Simulation summary

Compound & Symmetry & Functional & Elastic stiffness constant C33 [GPa] & Elastic stiffness constant C44 [GPa] & Elastic stiffness constant C66 [GPa] & expt. \\
\hline
BiCuOSe & P4/nmm & optB88-vdW & 95.0 & 25.4 & 39.6 & - \\
Na & No. 229 & DFT (PBEsol) & 9.0 & 6.4 & 6.4 & C44 = 4.2 GPa (cubic, single crystal, 298 K, adiabatic) \\
CuSe3Br & No. 53 & revTPSS & 52.1 & 13.2 & 9.2 & - \\
AlB2-type TiB2 & P6/mmm & rVV10 & 437 & 256 & 287 & C33 = 432 GPa (single crystal, dynamic resonance), C44 = 250 GPa (hexagonal, single crystal, 298 K), C66 = 302.7 GPa (resonant ultrasound spectroscopy) \\
rock-salt KBr & No. 225 & r2SCAN+D3 & 43.6 & 5.2 & 5.2 & C44 = 5.1 GPa (cubic, single crystal, 298 K) \\
rock-salt CsF & - & HSE06+D3 & 54.2 & 7.1 & 7.1 & C44 = 7.58 GPa (rocksalt) \\
Ni3P & No. 82 & DFT (PBE) & 273 & 61.0 & 73.8 & - \\
B1 PbS & - & DFT (PBE) & 125 & 20.1 & 20.1 & C44 = 23 GPa (300 K) \\
antifluorite Li2O & - & rev-vdW-DF2 & 206 & 59.4 & 59.4 & C44 = 59 GPa (300 K, inelastic neutron scattering) \\
chalcopyrite CuGaS2 & - & OFR2 & 123 & 51.4 & 51.8 & - \\
CeRhAs & Pnma & r2SCAN meta-GGA & 210 & 28.3 & 38.1 & - \\
Cr3Si-type V3Ge & - & rVV10 & 258 & 48.5 & 48.5 & C44 = 69.55 GPa (A15, single crystal, 298 K) \\
tetragonal AgGaS2 & - & r2SCAN+rVV10 & 80.7 & 19.5 & 32.5 & C33 = 75.8 GPa (chalcopyrite, Brillouin scattering), C44 = 24.1 GPa (chalcopyrite, Brillouin scattering), C66 = 30.8 GPa (tetragonal, single crystal, 298 K) \\
zinc-blende InSb & No. 216 & r2SCAN+D3 & 65.5 & 30.2 & 30.2 & C44 = 30 GPa (cubic, single crystal, 298 K, adiabatic) \\
half-Heusler ErPdSb & - & r2SCAN meta-GGA & 159 & 54.1 & 54.1 & - \\
hcp Ti & - & vdW-DF3-opt2 & 194 & 41.1 & 48.3 & C33 = 181 GPa (hcp alpha, single crystal, ultrasonic), C44 = 46.7 GPa (hcp), C66 = 35.2 GPa (single crystal) \\
Pt & Fm-3m & r2SCAN+D3 & 348 & 62.1 & 62.1 & C44 = 77 GPa (fcc) \\
cubic perovskite KMnF3 & No. 221 & r2SCAN+rVV10 & 133 & 25.1 & 25.1 & C44 = 25.6 GPa (perovskite, single crystal, 298 K, Brillouin light scattering) \\
NaCaB5O6(OH)6·5H2O & P-1 & rev-vdW-DF2 & 67.7 & 19.4 & 14.2 & - \\
TbB4 & No. 127 & HSEsol & 475 & 125 & 146 & - \\
monoclinic ZrO2 & - & rVV10 & 240 & 77.1 & 117 & - \\
gamma-TiAl & P4/mmm & vdW-DF2 & 159 & 99.8 & 39.3 & - \\
gamma-CuBr & - & rVV10 & 53.5 & 14.7 & 14.7 & C44 = 14.7 GPa \\
antifluorite Na2S & - & BEEF-vdW & 55.8 & 19.3 & 19.3 & C44 = 21.3 GPa (antifluorite) \\